First-principles data

Compound & Space group & System & Theory & Remark & Theoretical band gap [eV] & expt. \\
\hline
ZnSn3Cd2O6 & P4mm & - & HSE06 & - & 1.4 & - \\
monoclinic FeNbO4 & P2/c & +1% biaxial strain in the (001) plane & LDA+U & - & 1.7 & unstrained FeNbO4 (monoclinic, P2/c): optical gap 2.04 eV (powder, diffuse reflectance) \\
C11b NbSi2 & I4/mmm & - & vdW-DF-cx & - & 0.0 & NbSi2 (P6222): band gap 0 eV (a metal, no gap) \\
CdI2-type TiTe2 & - & uniaxially strained by -1% along [11-20] & HISS & - & 0.0 & unstrained TiTe2 (P-3m1): band gap 0 eV (metallic, no gap) \\
Zn4CdMgS6 & P3m1 & - & RS-DDH & - & 3.1 & - \\
NpCs2Br6 & Fm-3m & - & HSE06 & not the ground state & 3.3 & - \\
In4SnSe7 & P-3m1 & - & LDA (VWN) & - & 0.0 & - \\
Bi2Zn3S2Cl8 & C2/m & - & PBE0@PBE & - & 4.4 & - \\
PbGe3C2 & P3m1 & - & WC & - & 0.0 & - \\
ZnMg4S5 & R3m & using the Mg4ZnSe5 cell parameters & sX-LDA & - & 2.8 & - \\
CaBaGeS4 & P2_1/m & ε = -3% along [100], all other strain components zero & vdW-DF3-opt2 & - & 2.4 & - \\
Cu2Y2Sr3O5Se2 & I4/mmm & using the Sr3Sc2Cu2O5Se2 cell parameters & HSE06 & - & 2.4 & - \\